DFT results

## orthorhombic MnScAlO4 (space group Pnma)
r²SCAN+U results
enthalpy of formation: -3.13 eV per atom

## (10-14)-oriented rhombohedral CsInO2 surface (space group R-3m)
r2SCAN meta-GGA results
γ_surf: 0.22 J m⁻²

## Lu2O2S (space group P63/mmc), (10-10) surface
r2SCAN meta-GGA results
γ_surf: 1.04 J m⁻²

## (114)-oriented tetragonal Fe7Al surface (space group I4/mmm)
r2SCAN meta-GGA results
γ_surf: 2.43 J m⁻²

## tetragonal VF5 (space group I4)
HSE06 hybrid DFT results
calculated E_g (direct): 5.29 eV

## monoclinic Bi12In19ReO48 (space group C2)
r²SCANh results
atomic volume: 14.7 A^3/atom

## (111)-oriented tetragonal LaIr2Zn2 surface (space group P4/mmm)
RPA, on RPBE's structures results
RPA adsorption energy of CO: -1.74 eV

## BiW2Se3SBr2Cl (space group C2), As on Se's site
the study of a defect (r²SCAN+rVV10, along one configuration coordinate) results
RT width of the acceptor PL band: 0.14 eV

## (11-22)-oriented hexagonal Zr3V2Si3C surface (space group P6_3/mcm)
r2SCAN meta-GGA results
γ_surf: 2.18 J m⁻²

## monoclinic Pb2Mg31Zr15O64 (space group Pm)
r2SCAN meta-GGA results
D_calc: 4.04 g/cm³
E_compound − E_competing phases: 114 meV atom⁻¹
atomisation energy per atom: 5.99 eV per atom

## hexagonal MgBeSi2C3 (space group P6_3/mmc)
HSE06 hybrid DFT results
calculated E_g (direct): 3.77 eV

## Sc2Pt2SnSb (space group P-4m2)
r2SCAN meta-GGA results
enthalpy of formation: -1.22 eV per atom

## Al2SeS (space group R3m)
r2SCAN meta-GGA results
optical dielectric constant calculated with r2SCAN: 5.34

## hexagonal AlCrO3 (space group P6_3/mmc)
r2SCAN meta-GGA results
magnetization M: 0.00 μB per atom

## orthorhombic AgHgVO4 (space group Fdd2)
r2SCAN meta-GGA results
atomic volume: 14.5 A^3/atom
experiment: AgHgVO4 (C2): volume 14.04 Å³/atom (293 K, diffraction)

## tetragonal PrFeB4 (space group I4/mmm)
r2SCAN meta-GGA results
shear modulus μ: 145 GPa
modulus of elasticity in tension: 341 GPa

## tetragonal Cu2MgSiTe4 (space group I-42m), interstitial H (H_i)
the study of a defect (r²SCAN+rVV10, against HSE06's band edges) results
defect formation energy (DFE) with E_F at the center of the band gap, under defect-favoring growth conditions: 1.51 eV

## cubic Ca4HfC9 (space group Im-3m)
r2SCAN meta-GGA results
enthalpy of formation: -0.29 eV per atom

## monoclinic LiNbO2 (space group Cm), neutral vacancy on the Nb sublattice (VNb)
r2SCAN meta-GGA results
net magnetic moment of the vacancy supercell relative to the pristine supercell: 1 μ_B

## marcasite-type RuSb2
r²SCAN+rVV10 results
enthalpy of formation: -0.30 eV per atom
experiment: formation enthalpy -50.39 kJ/mol (powder, high-temperature direct synthesis calorimetry)

## (110)-oriented orthorhombic LaBiGa2O6 surface (space group Cmc2_1)
r2SCAN meta-GGA results
γ_surf: 1.13 J m⁻²

## hexagonal CsNd3Te4 (space group P6_3/mmc)
r²SCAN+rVV10 results
atomic volume: 36.0 A^3/atom

## (100)-oriented tetragonal TlSmMo2O8 surface (space group P4/nnc)
the study of adsorption in HSE06 (starting from r²SCAN's structures) results
energy of adsorption of OH from the Heyd–Scuseria–Ernzerhof (HSE06) functional: 2.34 eV

## orthorhombic Sc2TiO5 (space group Cmcm)
HSE06 hybrid DFT results
calculated E_g (direct): 5.01 eV

## monoclinic Ca2Ge3O8 (space group C2/m)
r2SCAN meta-GGA results
D_calc: 4.68 g/cm³
E_compound − E_competing phases: 18 meV atom⁻¹
atomisation energy per atom: 5.33 eV per atom

## tetragonal SnSiO4 (space group I4_1/amd)
HSE06 hybrid DFT results
enthalpy of formation: -2.13 eV per atom

## orthorhombic BiScO3 (space group Pnma), interstitial Na (Na_i)
the study of a defect (r²SCAN, against HSE06's band edges) results
defect formation energy (DFE) with E_F at the center of the band gap, under defect-favoring growth conditions: 1.83 eV
formation energy of interstitial Na at mid-gap, referenced to elemental Na: 0.08 eV

## GaAlO3 (space group Pna21)
HSE06 hybrid DFT results
calculated VBM–CBM gap: 5.37 eV
experiment: GaAlO3 (alloy, R-3c): band gap 6.45 eV (film, XPS energy-loss onset)

## orthorhombic WMoO6 (space group Pmn2_1)
r²SCAN+U results
enthalpy of formation: -2.05 eV per atom

## triclinic Cs24Sn7Sb2Te23 (space group P1)
HSEsol results
calculated E_g (with SOC): 0.56 eV
D_calc: 4.65 g/cm³
E_compound − E_competing phases: 26 meV atom⁻¹

## cubic GaGe31 (space group I-43m), spin polarisation off
r2SCAN meta-GGA results
D_calc: 5.27 g/cm³
atomisation energy per atom: 3.84 eV per atom
N(E_F): 0.104 per eV per atom

## Sr2HfO4 (space group Pbam)
HSE06 hybrid DFT results
calculated E_g (direct): 5.03 eV
D_calc: 6.68 g/cm³
E_compound − E_competing phases: 39 meV atom⁻¹